First-principles data

gold(I,III) chloride (AuCl₂) (space group Cmce) was studied in r2SCAN+D3(BJ), where its volume equals 24.7 Å³/atom. Experimentally, AuCl2 (P-1) has a volume of 25.38 Å³/atom (diffraction).

O substituting for P in Ti4N2PSb (space group P-6m2) (1 in 4) was studied in HSE06, where its density of states within about 0.4 eV of the Fermi level equals 0.417 states/eV per atom.

A neutral Ba vacancy in BaCaZn2Sn2 (space group P-3m1) (24-atom cell) was studied in r2SCAN (remark: doubtful), where its density of states within about 0.4 eV of the Fermi level equals 0.385 states/eV per atom.

Within vdW-DF2, a (001)-cut slab of RbAgS₃ (approximately 10 Å thick, indexed in the ordered unit cell, with O on the outermost S sites) is found to have an electron affinity of 3.44 eV.

Within PBEsol, a (100) slab of MnCo₃ (space group I4/mmm) (film 8.6 angstroms in thickness) (remark: doubtful) is found to have a surface energy of 3.28 J/m2.

Within rVV10, a neutral sulfur vacancy defect (Vac_S) (site 1 of 3) in ordered SnS₁.₂Se₀.₈ (space group P3̄m1) (45-atom supercell, referenced to the pure elements) is found to have a formation energy of 1.16 eV.

HfZr3Ti4Al6 (space group Imm2) was studied in MACE-MPA-0 (machine-learned potential), where its bulk modulus equals 100 GPa.

A cadmium-on-palladium substitution (Cd_Pd) in CdI2-type palladium ditelluride (11.1% Cd substitution) was studied in LDA, where its density of states within about 0.4 eV of the Fermi level equals 0.526 states/eV per atom.

Within HSE06+D3(BJ), a neutral sulfur vacancy defect (Vac_S) (site 4 of 4) in NbMo₂ReS₈ (space group Imm2) (24-atom supercell, referenced to the pure elements) (remark: doubtful: it includes the strain energy of another functional's geometry) is found to have a formation energy of 3.72 eV.

Ti4PdS8 (space group I-4m2) was studied in r2SCAN, where its volume equals 19.3 Å³/atom.

In substituting for Ge in Ti5GeSb2 (space group C2/c) (1 in 4) was studied in HSEsol, where its density of states within about 0.4 eV of the Fermi level equals 0.553 states/eV per atom.

A (311)-cut slab of platinum dialuminide (PtAl₂) (roughly 7 Å in thickness, outermost Al sites occupied by In) was studied in HISS, where its work function equals 4.44 eV.

Within PBEsol, Cu₂GeSeS₂ (space group Cc) is found to have an energy of mixing from Cu2GeSe3 and Cu2GeS3 in the Cc structure of 9.453 meV/atom.

Within vdW-DF2, a niobium-on-titanium substitution (Nb_Ti) (14-fold site) in Ti₂Sn (space group P6₃/mmc) (substitution level 1/24) (remark: doubtful: it includes the strain energy of another functional's geometry) is found to have a substitution energy of 0.21 eV.

A (110) slab of KBaHgSb (space group F4̄3m) (film 5.8 angstroms in thickness) was studied in HSE06, where its ionization potential equals 3.27 eV.

A (0001) slab of VMo₄ (space group R3̄m) (film 17.9 angstroms in thickness) was studied in PBEsol, where its theoretical band gap equals 0.00 eV.

Within PBEsol, a (001) slab of rock salt potassium bromide (space group Fm3̄m) (film 16.4 angstroms in thickness) is found to have a surface energy of 0.12 J/m2.

Within GW (G₀W₀@r2SCAN), MgHgZn₂Te₂Se₂ (space group C2) is found to have a theoretical band gap of 2.01 eV.

A neutral magnesium vacancy defect (Vac_Mg) in Mg₂GdNi₉ (space group R3̄m) (36-atom supercell, referenced to the pure elements) was studied in PBEsol, where its formation energy equals 2.75 eV.

A (112̄0) slab of Ca₂LaZn₂Ga₂ (space group R3̄m) (film 6.6 angstroms in thickness) was studied in r2SCAN, where its mean distance to the nearest neighbour equals 2.783 Å, its distance between the film's outermost nuclei equals 4.642 Å and its shortest distance between two atoms equals 2.518 Å.

A gallium-on-germanium substitution (Ga_Ge) (site 1 of 2) in SrMgRh₂Ge₂ (space group P4mm) (substitution level 1/8) was studied in MACE-MPA-0 (machine-learned potential), where its substitution energy equals 0.23 eV.

A (100) slab of Cs₂AuBr₇ (space group I4/mmm) (film 8.0 angstroms in thickness) was studied in HSE06, where its surface energy equals 0.06 J/m2.

A (110)-cut slab of SrMnZrN₃ (approximately 9 Å thick, indexed in the ordered unit cell, with Pb on the outermost Sr sites) was studied in PBEsol (remark: doubtful), where its electron affinity equals 3.31 eV.

Within PET-MAD-S 1.6 (machine-learned potential), Fr2GeAs2 (space group Ibam) is found to have a bulk modulus of 16 GPa.